Calculated properties

## Co3Ga7 (space group Im-3m)
r2SCAN meta-GGA results
average volume per atom: 14.7 Å3/atom

## GaTaO4 (space group Pbcn)
r2SCAN meta-GGA results
average volume per atom: 10.6 Å3/atom

## Pt2PdGa (space group P4/mmm)
r2SCAN meta-GGA results
average volume per atom: 14.8 Å3/atom

## NaLiSeO4 (space group I-4)
r2SCAN meta-GGA results
average volume per atom: 14.7 Å3/atom

## Sc4As2TeSe (space group P2/m)
r2SCAN meta-GGA results
average volume per atom: 21.8 Å3/atom

## Ti3Zn4Al2 (space group C2/m)
r2SCAN meta-GGA results
average volume per atom: 15.2 Å3/atom

## TlPu(AsO4)2 (space group C2/m)
r2SCAN meta-GGA results
average volume per atom: 17.6 Å3/atom

## nitronium nitrate (N2O5) (space group P63/mmc)
r2SCAN+rVV10 results
average volume per atom: 11.3 Å3/atom
lab value: volume = 11.89 Å³/atom (diffraction)

## ScAg2Al (space group Fm-3m)
r2SCAN meta-GGA results
average volume per atom: 17.6 Å3/atom
lab value: volume = 17.68 Å³/atom (diffraction)

## Rb3NaCr2Br9 (space group P-3m1)
r2SCAN+U+rVV10 results
average volume per atom: 29.8 Å3/atom

## ThCr2Si2-type LaCo2Si2 (space group I4/mmm)
r2SCAN meta-GGA results
average volume per atom: 16.2 Å3/atom
lab value: volume = 16.27 Å³/atom (diffraction)

## LaPuPd2As2O2 (space group P4mm)
r2SCAN meta-GGA results
average volume per atom: 17.9 Å3/atom

## TiIr (space group Amm2)
r2SCAN meta-GGA results
average volume per atom: 14.9 Å3/atom
lab value: TiIr (P4/mmm): volume = 14.74 Å³/atom (diffraction)

## PbAsF5 (space group P1)
r2SCAN meta-GGA results
average volume per atom: 14.9 Å3/atom

## SrZnSi2 (space group Pnma)
r2SCAN meta-GGA results
average volume per atom: 20.5 Å3/atom

## Gd3Ni13B2 (space group P6/mmm)
r2SCAN meta-GGA results
average volume per atom: 12.6 Å3/atom